{"formula": "Ba2ZrSnO6", "sg": "No. 123", "xc": "HSE06@PBE", "calculated largest Eg near the Fermi energy [eV]": 5.125, "calculated occupied-unoccupied gap [eV]": 5.125, "experiment": "BaZr0.5Sn0.5O3 (alloy, Pm-3m): band gap = 4.2 eV (UV-vis diffuse reflectance at room temperature)"}
{"formula": "CuIn2Al3O8", "sg": "No. 1", "case": "Ga atom occupying an In lattice site (Ga_In) (site 2 of 2), on 1 of 4 sublattice sites", "xc": "RPBE", "remark": "doubtful", "density of electronic states g(E) within roughly 0.4 eV on either side of the Fermi level [states/eV per atom]": 0.034}
{"formula": "ordered NiGe0.25Si0.75", "sg": "No. 6", "xc": "SevenNet-0 (machine-learned potential)", "bulk modulus B0 [GPa]": 157}
{"formula": "ordered BaZr0.5Ti0.5O3", "sg": "No. 99", "xc": "DFT-PBEsol", "crystallographic density Dx [g/cm3]": 6.179, "mean nearest-neighbour (NN) spacing [Å]": 2.133, "a-axis length [Å]": 5.734, "cell length c [Å]": 4.167, "mean bond length at the Ba site for 8-fold coordination [Å]": 2.856}
{"formula": "ordered CdSe0.6Te0.4", "sg": "No. 44", "case": "(100) facet, 9.0 Å thin film", "xc": "DFT-PBE", "electron affinity [eV]": 4.19}
{"formula": "TlI", "sg": "Cmcm", "case": "sheet, 2 layers", "xc": "DFT (LDA)", "electron affinity [eV]": 3.20, "experiment": "TlI (Cmcm): electron affinity = 3 eV"}
{"formula": "ordered Zn0.75Cd0.25S0.75Se0.25", "sg": "No. 38", "xc": "MACE-MPA-0 (machine-learned potential)", "vt (polycrystal) [km/s]": 2.361, "θD^el [K]": 278.7}
{"formula": "Bi3SbTe6", "case": "freestanding sheet", "xc": "rSCAN", "VBM depth below vacuum [eV]": 5.53}
{"formula": "A15 V3Ge", "case": "neutral vacant Ge site (Va_Ge), calculated in a cell of 32 atoms", "xc": "DFT (LDA)", "remark": "doubtful: the average over energy may be far from the value at the Fermi level itself, and can even change the other way", "density of electronic states g(E) within roughly 0.4 eV on either side of the Fermi level [states/eV per atom]": 1.290}
{"formula": "BaSi", "sg": "No. 63", "case": "(001) facet, 10.2 Å thin film", "xc": "DFT-PBE", "calculated band gap [eV]": 0.00}
{"formula": "ordered Si0.5Ge2.5N4", "sg": "No. 9", "case": "neutral vacant N site (Va_N) (site 2 of 8), calculated in a cell of 28 atoms", "xc": "DFT (LDA)", "remark": "doubtful", "total magnetic moment per cell [Bohr magnetons]": 0.500, "maximum site-projected spin moment [Bohr magnetons]": 0.179}
{"formula": "Al3P2As", "sg": "No. 31", "case": "(100) facet, 3.9 Å thin film", "xc": "r²SCAN+D3(BJ)", "VBM depth below vacuum [eV]": 6.16}
{"formula": "RbMg4LuSb4", "sg": "P2/m", "xc": "HSE06@PBE", "calculated band gap [eV]": 0.77}
{"formula": "Sn2PbS3", "sg": "No. 164", "case": "(10-10) facet, 14.5 Å thin film", "xc": "DFT-PBEsol", "VBM depth below vacuum [eV]": 4.74}
{"formula": "NiFe", "sg": "No. 123", "case": "(110) facet, 3.4 Å thin film", "xc": "DFT-PBEsol", "electron work function [eV]": 4.67}
{"formula": "Pb2SnSe3", "sg": "No. 139", "case": "(100) facet, 8.6 Å thin film", "xc": "DFT-HSE06", "electron affinity [eV]": 3.54}